Calculated properties

| compound | symmetry | case | functional | remark | computed energy gap [eV] | measured |
|---|---|---|---|---|---|---|
| orthorhombic BaSrBi | Imm2 | - | HSEsol | doubtful: the step to a band edge, which was taken from another method's bands, may not hold here | 0.00 | - |
| orthorhombic tridymite (silicon dioxide) | C222₁ | - | PBE | - | 5.46 | SiO2 (amorphous, fused silica): band gap 9.0 eV (298 K) |
| monoclinic ordered NaBiS₁.₅Te₀.₅ | Cm | (010) surface plane, 6.3 Å slab | PBE0@PBE | - | 1.81 | - |
| rock-salt strontium sulphide | Fm-3m | (110) surface plane, 8.6 Å slab | PBE0@PBE | - | 3.86 | bulk SrS (Fm-3m): band gap 4.1 eV (298 K) |
| indium(III) bromide (InBr₃) | - | nanosheet | PBE | - | 2.86 | - |
| rhombohedral ordered Ga₀.₅Al₀.₅P₀.₅Sb₀.₅ | R3m | - | HSE06@PBE | - | 0.97 | - |
| zinc-blende aluminum nitride | - | (110) surface plane, 7.7 Å slab | HSE06 | - | 3.55 | bulk AlN (zinc blende, F-43m): band gap 5.34 eV (indirect) |
| CuPt-type In₀.₅Ga₀.₅P | - | - | r2SCAN | - | 1.15 | band gap 1.8 eV (CuPt-ordered, 298 K, spontaneously ordered sample, approximate value) |
| monoclinic silver(I) carbonate (Ag₂CO₃) | P2₁/m | - | PW91 | - | 0.50 | band gap 2.5 eV (monoclinic) |
| CaF2 | Pnma | (010) surface, 3.6 Å film | HSE06@PBE | - | 9.71 | bulk CaF2 (Fm-3m): band gap 12.0 eV (approximate value) |
| rhombohedral ordered InP₀.₅As₀.₅ | R3m | (11-20) surface plane, 10.6 Å slab | HSE06 | - | 1.53 | - |
| HfZrO4 | - | (010) film, about 7 Å thick ({100} on the underlying tetragonal axes), with Se for the outermost O | PBE | - | 0.22 | - |
| monoclinic Tl₃Al₃Se₅Te | Cm | - | HSE06@PBE | - | 1.34 | - |
| orthorhombic K₂MnTe₂ | Ibam | - | HSE06 | - | 2.58 | - |
| orthorhombic calcium orthoplumbate (Ca₂PbO₄) | Pbam | (010) surface plane, 9.9 Å slab | HSE06@PBE | - | 2.78 | bulk Ca2PbO4 (orthorhombic, Pbam): band gap 2.94 eV (powder) |
| zinc-blende gallium(III) nitride | - | - | GW (G0W0 from PBE) | - | 2.54 | band gap 3.27 eV (sphalerite) |
| monoclinic Ta₃Al₃C₅ | Cm | - | RPBE | - | 0.00 | - |
| orthorhombic Li₂Sr₂CTe | Pmn2₁ | - | PBE+D3(BJ) | - | 0.63 | - |
| monoclinic ordered Ba₀.₅Sr₀.₅Hf₀.₅Zr₀.₅O₃ | C2/c | - | HSE06 | - | 5.13 | - |
| orthorhombic GeSi₂O₆ | C222 | - | HSE03 | - | 6.26 | - |
| orthorhombic lithium tantalate (LiTaO₃) | Cmcm | - | PW91 | - | 3.72 | LiTaO3 (R3c): band gap 4.8 eV (powder, UV-vis diffuse reflectance) |
| tetragonal TiCuAl₂ | P4/mmm | (110) surface plane, 8.1 Å slab | rev-vdW-DF2 | - | 0.00 | - |
| lead carbonate (PbCO₃) | - | (010)-oriented film, around 8 angstroms thick, outermost oxygen swapped out for sulfur | HSE06@PBE | - | 3.28 | - |
| Cs3ScV2O8 | P-3m1 | - | HSE06 | - | 4.55 | - |